Computed values

PBE+D3(BJ) predicts that rhombohedral Ga4AsSb3 (#160) ((0001) in-plane biaxial strain of +1.5%) has an average volume per atom of 28.2 Å3/atom.

MACE-MPA-0 (machine-learned potential) gives tetragonal GeSi5N8 (#82) (external pressure of 4 GPa) an average volume per atom of 9.9 Å3/atom.

Experiment gives Au2Bi (Fd-3m) a volume of 20.87 Å³/atom (diffraction). MACE-MPA-0 (machine-learned potential) gives maldonite (Au2Bi) an average volume per atom of 22.3 Å3/atom.

Experiment gives CuAlO2 (R-3m) at ambient pressure a volume of 10.04 Å³/atom (diffraction). GGA-PBE gives rhombohedral CuAlO2 (#160) (external pressure of 1.5 GPa) an average volume per atom of 11.3 Å3/atom.

SevenNet-l3i5 (machine-learned potential) gives monoclinic CuInSn (#8) (remark: doubtful) an average volume per atom of 22.4 Å3/atom.

GGA-PBEsol predicts that WC-type HfS has an average volume per atom of 16.6 Å3/atom.

When SnO2 (P42/mnm) at ambient pressure is measured, the volume is 11.92 Å³/atom (diffraction). GGA-PBE gives rutile SnO2 (P42/mnm) (at 6 GPa) an average volume per atom of 12.2 Å3/atom.

Measurements on ZnPd (P4/mmm) find a volume of 14.06 Å³/atom (diffraction). CHGNet 0.3.0 (machine-learned potential) gives L10 ZnPd (P4/mmm) (remark: doubtful: it relaxed to a cell whose proportions differ from the given one's by over 8%) an average volume per atom of 14.5 Å3/atom.

In experiments on unstrained Y2O3 (Ia-3), the volume is 14.87 Å³/atom (diffraction). GGA-PBE gives Y2O3 (R-3c) (-0.75% biaxial strain in the (0001) plane) an average volume per atom of 14.7 Å3/atom.

SevenNet-0 (machine-learned potential) predicts that monoclinic Mg3Cd5O8 (#6) has an average volume per atom of 15.1 Å3/atom.

LDA gives trigonal Mo2Se3Te (#156) an average volume per atom of 20.6 Å3/atom.

GGA-PBE predicts that monoclinic Ga6PAs5 (#8) ((001) in-plane biaxial strain of -2.25%) has an average volume per atom of 22.4 Å3/atom.